DFT results

| formula | space group | case | functional | remark | result | measured |
|---|---|---|---|---|---|---|
| S2Se4TaW2 | P3m1, No. 156 | - | HISS+SOC | - | calculated band gap 0.00 eV | - |
| brownmillerite C2A | - | - | r2SCAN | without LO-TO splitting | highest optical phonon frequency at Γ 825 cm-1 | - |
| Ca6Se3TeS2 | C2/m | - | PBEsol | - | low-frequency dielectric constant 12.7 | - |
| stannous telluride (SnTe) | Cmcm, No. 63 | - | SCAN+rVV10 | - | mean density of states in a window of roughly ±0.2 eV centred on EF 0.173 states/eV per atom; mean carrier speed at the Fermi energy 6.311 10⁵ m/s | - |
| La2Mg | Cmcm, No. 63 | (001) biaxial strain, ε = -1% | SevenNet-l3i5 (machine-learned potential) | without LO-TO splitting | highest optical phonon frequency at Γ 180 cm-1 | - |
| Ba8OP4S | C2/m, No. 12 | - | r2SCAN+D3(BJ)-ATM | - | mean electronic dielectric constant ε∞ 7.120; direction-averaged n(0) 2.668 | - |
| silver zinc phosphate (AgZnPO4) | I-4, No. 82 | (001) biaxial strain, ε = +0.8% | MS0 | - | calculated band gap 2.21 eV | - |
| PdZr2 | Fmmm, No. 69 | - | PET-OMat-S (machine-learned potential) | - | volume per atom 20.1 Å3/atom | PdZr2 (I4/mmm): volume = 19.87 Å³/atom (diffraction) |
| Ca2MgS2Te | C2/c, No. 15 | - | r2SCAN | - | enthalpy of formation -1.92 eV per atom | - |
| Mo3SSe4Te | Cm, No. 8 | (100) biaxial strain, ε = -1.2% | HSE06+D3(BJ) | - | calculated direct band gap 1.885 eV | - |
| Sr2Y | I4/mmm, No. 139 | - | LDA | doubtful: it includes the strain energy of another functional's geometry | enthalpy of formation 0.19 eV per atom | - |
| F6HfInNa | P312, No. 149 | - | PET-MAD-S 1.6 (machine-learned potential) | - | lowest ω_opt(Γ) (< 0 if imaginary) 44.76 cm-1 | - |
| Ge5Si3 | Pm | +3.6% biaxial strain in the (001) plane, other dimensions held | HSE06 | doubtful | calculated band gap 0.50 eV | - |
| AgCuHgS4Si | I-4, No. 82 | - | r2SCAN | - | volume per atom 20.7 Å3/atom | - |
| Ge4HfNi2V | P4mm, No. 99 | - | PET-OMat-S (machine-learned potential) | - | VRH shear modulus G 67.23 GPa; Young's modulus (Voigt–Reuss–Hill average) 173.6 GPa; C11 211.7 GPa; C12 108.5 GPa; C13 104.3 GPa; C33 189.4 GPa | - |
| AgNiP | F-43m, No. 216 | - | PBEsol | - | mean density of states in a window of roughly ±0.2 eV centred on EF 0.644 states/eV per atom; mean carrier speed at the Fermi energy 5.994 10⁵ m/s; VRH shear modulus G 28.12 GPa; Young's modulus (Voigt–Reuss–Hill average) 79.12 GPa; C11 196.5 GPa; C12 113.6 GPa | - |